Compound & Symmetry & System & experiment & Theory & Result \\
\hline
GeSi$_{5}$ & P3m1 & at 3 GPa & - & GGA-PBEsol & lowest ω$_{opt}$(Γ) (< 0 if imaginary) 77.18 cm^-1 \\
α-NaFeO2-type SrHfN$_{2}$ & - & - & - & PET-OMat-S (machine-learned potential) & lowest ω$_{opt}$(Γ) (< 0 if imaginary) 77.42 cm^-1 \\
NiAgCu$_{2}$ & R$\bar{3}$m & - & - & EAM (force field) & lowest ω$_{opt}$(Γ) (< 0 if imaginary) 52.40 cm^-1 \\
ordered YTa$_{0.5}$Nb$_{0.5}$O$_{4}$ & C2 & - & - & MACE-MPA-0 (machine-learned potential) & lowest ω$_{opt}$(Γ) (< 0 if imaginary) 110.4 cm^-1 \\
ordered Ga$_{0.5}$Al$_{0.5}$N & P3m1 & biaxial ε$_{∥}$ = +2%, (0001) plane & Ga0.5Al0.5N (alloy, P63mc): electronic permittivity 4.4 (film, in the basal plane, infrared ellipsometry) & GGA-PBEsol & lowest ω$_{opt}$(Γ) (< 0 if imaginary) 186.6 cm^-1; average high-frequency dielectric constant 5.231; orientationally averaged refractive index in the long-wavelength limit 2.287; linear birefringence (e-ray index minus o-ray index) 0.017 \\
orthorhombic perovskite barium titanate & - & biaxial ε$_{∥}$ = -1%, (100) plane & unstrained BaTiO3 (P4mm): electronic permittivity 5.4; unstrained BaTiO3 (orthorhombic, Amm2): refractive index 2.395 (at 589 nm, least principal value) & GGA-PBEsol & lowest ω$_{opt}$(Γ) (< 0 if imaginary) -152.3 cm^-1; average high-frequency dielectric constant 6.237; orientationally averaged refractive index in the long-wavelength limit 2.497 \\
PbSi$_{5}$N$_{8}$ & R$\bar{3}$m & biaxial ε$_{∥}$ = +3%, (0001) plane & - & r2SCAN meta-GGA & lowest ω$_{opt}$(Γ) (< 0 if imaginary) 121.7 cm^-1; average high-frequency dielectric constant 5.977 \\
calcium selenate & I4$_{1}$/a & - & - & r2SCAN meta-GGA & lowest ω$_{opt}$(Γ) (< 0 if imaginary) 149.5 cm^-1 \\
rock-salt barium selenide & - & under uniaxial strain of +3.6% in the [111] direction & unstrained BaSe (cubic, Fm-3m): refractive index 2.268 (at 589 nm, 298 K); unstrained BaSe (rock-salt, Fm-3m): electronic permittivity 4.97 & r2SCAN meta-GGA & lowest ω$_{opt}$(Γ) (< 0 if imaginary) 101.9 cm^-1; average high-frequency dielectric constant 4.732; orientationally averaged refractive index in the long-wavelength limit 2.175 \\
niobium diselenide & - & two-dimensional crystal & - & r2SCAN meta-GGA & lowest ω$_{opt}$(Γ) (< 0 if imaginary) 128.2 cm^-1 \\
SrLaInO$_{4}$ & I4mm & - & - & SevenNet-0 (machine-learned potential) & lowest ω$_{opt}$(Γ) (< 0 if imaginary) -103.7 cm^-1 \\
BiAs & R3m & - & - & GGA-PBE & lowest ω$_{opt}$(Γ) (< 0 if imaginary) 105.7 cm^-1 \\